Calculated properties

With TASK, we obtain for Rb₂Ag₄S₃ [C2/m] a calculated largest eigenvalue gap in the neighborhood of the Fermi level of 0.935 eV and a calculated energy gap between occupied and unoccupied states of 0.935 eV. Calculations on a neutral Se-on-S antisite (site 4 of 4) in Hf2SnS4Se2 [P3m1] (36-atom cell) with HSE06+D3(BJ) yield a calculated largest eigenvalue gap in the neighborhood of the Fermi level of 1.184 eV and a calculated energy gap between occupied and unoccupied states of 1.184 eV. Calculations on KAuTe2 [P4/mbm] with PBEsol yield a calculated largest eigenvalue gap in the neighborhood of the Fermi level of 0.541 eV and a calculated energy gap between occupied and unoccupied states of 0.541 eV. With evGW0@r2SCAN, we obtain for a Sn-for-Si substitution (Sn_Si) in LiSr₂SiO₄F [P2₁/m] (substituted fraction x = 1/4) a calculated largest eigenvalue gap in the neighborhood of the Fermi level of 5.990 eV and a calculated energy gap between occupied and unoccupied states of 5.990 eV. With PBEsol, we obtain for Al substituting for Cd in Mg2CdHgSe4 [P3m1] (1 in 4) a calculated largest eigenvalue gap in the neighborhood of the Fermi level of 0.432 eV and a calculated energy gap between occupied and unoccupied states of 0.000 eV. With DD-r2SCANH, we obtain for a Hg-for-Cu substitution (Hg_Cu) in CuBC₄N₄ [P4̄3m] (substituted fraction x = 1/4) (remark: doubtful) a calculated largest eigenvalue gap in the neighborhood of the Fermi level of 3.146 eV. With mTASK, we obtain for a neutral In-on-Sb antisite defect (In_Sb) in double perovskite Sr₂InSbO₆ (periodic cell with 40 atoms) a calculated largest eigenvalue gap in the neighborhood of the Fermi level of 3.132 eV and a calculated energy gap between occupied and unoccupied states of 0.077 eV. In experiments on undoped Sr2InSbO6 (P21/c), the band gap is 4.2 eV (powder, diffuse reflectance). With DD-r2SCANH, we obtain for a neutral Cl vacancy (12-fold site) in EuCl2 [Pnma] (24-atom cell) a calculated largest eigenvalue gap in the neighborhood of the Fermi level of 2.276 eV, a calculated energy gap between occupied and unoccupied states of 2.276 eV, a net μ_spin per cell of 57 μB and a largest single-site spin moment (m_max) of 7.000 μB. Calculations on a neutral Zn interstitial in SnZnO2 [Pm] (32-atom cell) with HSE06 yield a calculated largest eigenvalue gap in the neighborhood of the Fermi level of 1.119 eV and a calculated energy gap between occupied and unoccupied states of 1.119 eV. With HSE06, we obtain for a neutral Al vacancy defect (Vac_Al) (site 1 of 2) in In₃GaAl₂P₆ [Cm] (periodic cell with 36 atoms) (remark: doubtful: a hybrid seldom loses a moment, so this one has probably kept a false state from its start) a calculated largest eigenvalue gap in the neighborhood of the Fermi level of 0.965 eV, a calculated energy gap between occupied and unoccupied states of 0.000 eV, a net μ_spin per cell of 0.000 μB and a largest single-site spin moment (m_max) of 0.000 μB. With LAK, we obtain for Ruddlesden-Popper Ba2SnO4 [I4/mmm] a calculated largest eigenvalue gap in the neighborhood of the Fermi level of 3.736 eV and a calculated energy gap between occupied and unoccupied states of 3.736 eV. With mBEEF, we obtain for Ge₂Si₅ [I4̄m2] a calculated largest eigenvalue gap in the neighborhood of the Fermi level of 0.880 eV and a calculated energy gap between occupied and unoccupied states of 0.880 eV. Calculations on a Ge-for-P substitution (Ge_P) (site 1 of 2) in Sr₃Al₂P₄ [C2/c] (substituted fraction x = 1/16) with AK13 (remark: doubtful) yield a calculated largest eigenvalue gap in the neighborhood of the Fermi level of 1.605 eV. Calculations on a Li-for-Ge substitution (Li_Ge) (3-fold site) in a sheet of ordered GeSe₀.₅Te₀.₅ (doped with 5.56% lithium) with SG4 yield a calculated largest eigenvalue gap in the neighborhood of the Fermi level of 0.463 eV and a calculated energy gap between occupied and unoccupied states of 0.000 eV. With r2SCANh, we obtain for Nb₄Rh₅As₅ [I4̄] a calculated largest eigenvalue gap in the neighborhood of the Fermi level of 1.576 eV and a calculated energy gap between occupied and unoccupied states of 1.576 eV. With DD-RSH-CAM, we obtain for a neutral Se-on-Te antisite defect (Se_Te) (site 1 of 3) in ordered CdSe₀.₁₂₅Te₀.₈₇₅ [Fmm2] (periodic cell with 32 atoms) a calculated largest eigenvalue gap in the neighborhood of the Fermi level of 1.457 eV and a calculated energy gap between occupied and unoccupied states of 1.457 eV. Calculations on the neutral H interstitial (Hᵢ) in SrBiBS₄ [P1̄] (periodic cell with 28 atoms) with PBEsol+D3(BJ) yield a calculated largest eigenvalue gap in the neighborhood of the Fermi level of 1.586 eV and a calculated energy gap between occupied and unoccupied states of 0.000 eV. With HSE06, we obtain for a neutral Hg vacancy (site 3 of 3) in Hg3Zn5S5Se3 [P3m1] (48-atom cell) (remark: doubtful: the k-mesh, or the interpolation on it, may be too coarse) a calculated largest eigenvalue gap in the neighborhood of the Fermi level of 0.542 eV, a net μ_spin per cell of 0.000 μB and a largest single-site spin moment (m_max) of 0.118 μB. Calculations on alpha-SrTa₂O₆ with r2SCAN yield a calculated largest eigenvalue gap in the neighborhood of the Fermi level of 3.828 eV and a calculated energy gap between occupied and unoccupied states of 3.828 eV. Experiment gives it a band gap of 4.4 eV (orthorhombic). With HSE06, we obtain for a N-for-O substitution (N_O) (site 1 of 3) in SiO₂ [Pnnm] (doped with 3.12% nitrogen) a calculated largest eigenvalue gap in the neighborhood of the Fermi level of 3.383 eV, a calculated energy gap between occupied and unoccupied states of 2.963 eV, a net μ_spin per cell of 1 μB and a largest single-site spin moment (m_max) of 0.612 μB. As measured, undoped SiO2 (phase not stated) has a band gap of 8.95 eV. Calculations on Pb substituting for Bi in Ca2BiSbO6 [R3] (1 in 4) with HSE06 yield a calculated largest eigenvalue gap in the neighborhood of the Fermi level of 2.044 eV, a calculated energy gap between occupied and unoccupied states of 0.926 eV, a net μ_spin per cell of 1 μB and a largest single-site spin moment (m_max) of 0.257 μB. Calculations on a Ge-for-In substitution (Ge_In) in Y₂Sc₃InN₆ [Pmmm] (substituted fraction x = 1/4) with LDA yield a calculated largest eigenvalue gap in the neighborhood of the Fermi level of 0.458 eV and a calculated energy gap between occupied and unoccupied states of 0.000 eV. With PBEsol0, we obtain for n = 3 Ruddlesden–Popper Sr₄Ti₃O₁₀ a calculated largest eigenvalue gap in the neighborhood of the Fermi level of 4.017 eV and a calculated energy gap between occupied and unoccupied states of 4.017 eV. Experimentally, Sr4Ti3O10 (I4/mmm) has a band gap of 3.39 eV (film, 49.3 nm, in the basal plane, ellipsometry and reflectivity). With HSE06, we obtain for dugganite-type Pb₃Zn₃V₂TeO₁₄ a calculated largest eigenvalue gap in the neighborhood of the Fermi level of 4.415 eV and a calculated energy gap between occupied and unoccupied states of 4.415 eV. As measured, it has a band gap of 3.68 eV (trigonal).